With PBE+D3(BJ), we obtain for W4S7Te (P3m1) (+1.5% uniaxial strain along [11-20]) (remark: doubtful: the gap is so narrow that the bands may be inverted) a CBM effective mass of 0.45 m_0.
Calculations on Ga2TeSe (P-6m2) (at 2 GPa) with PBE+D3(BJ) yield a volume of 25.8 Å³/atom.
With GGA-PBE, we obtain for CdZn2O3 (Cm) a formation energy of -1.26 eV per atom.
Calculations on NbWCN (P3m1) with PW91 yield a near-Fermi-level density of states (DOS, window half-width ≈ 0.2 eV) of 0.260 states/eV per atom and an average vF of 3.801 10⁵ m/s.
Calculations on NbPO5 (P4/nmm) (+6.75% shear strain between [001] and [100]) with GGA-PBE yield a hole effective mass mh* harmonically averaged over directions of 2.198 m_0, an elastic strain energy of 6.357 meV/atom and a τ of 2.376 GPa.
With PET-OMat-S (machine-learned potential), we obtain for HfZrTaN3 (P-3m1) a volume of 11.5 Å³/atom.
With PET-MAD-S 1.6 (machine-learned potential), we obtain for MoSiC2 (P3m1) (+3% biaxial strain in the (10-10) plane) a volume of 12.0 Å³/atom.
With DFT-LDA, we obtain for 1T-GeSe2 (P-3m1) (on the lattice of SnSe2) (remark: doubtful) a near-Fermi-level density of states (DOS, window half-width ≈ 0.2 eV) of 0.366 states/eV per atom.
With HSE06@PBE, we obtain for Li16TaNbP8O (R3) (+1% biaxial strain in the (0001) plane) a calculated minimum direct band gap of 2.594 eV.
Calculations on MgZnO2 (P3m1) (+2% biaxial strain in the (0001) plane, other dimensions held) with HSE06@PBE yield a calculated minimum direct band gap of 3.334 eV. Measurements on MgZnO2 (alloy, P63mc) find a band gap of 4.5 eV (film).
With GGA-PBEsol, we obtain for Ga3AlN2P2 (Cm) (+2.25% shear strain between [010] and [100]) a near-Fermi-level density of states (DOS, window half-width ≈ 0.2 eV) of 0.084 states/eV per atom, an elastic strain energy of 1.125 meV/atom and a τ of 1.036 GPa.
With MACE-MPA-0 (machine-learned potential), we obtain for CrFeNiCu (P4mm) a bulk elastic modulus of 167 GPa.
With GGA-PBE, we obtain for SrMgBr4 (R-3m) a CBM effective mass of 0.31 m_0.
With GGA-PBE, we obtain for In2B2N3P (Cm) a formation energy of 0.07 eV per atom.
Calculations on cubic BaZrO3 (started as Pm-3m) with GW (G₀W₀@PBE) yield a calculated Eg of 4.59 eV. Experiment gives it a band gap of 5.3 eV (cubic perovskite).
With r²SCAN, we obtain for TaW3Ge2Si6 (Cm) a near-Fermi-level density of states (DOS, window half-width ≈ 0.4 eV) of 0.226 states/eV per atom.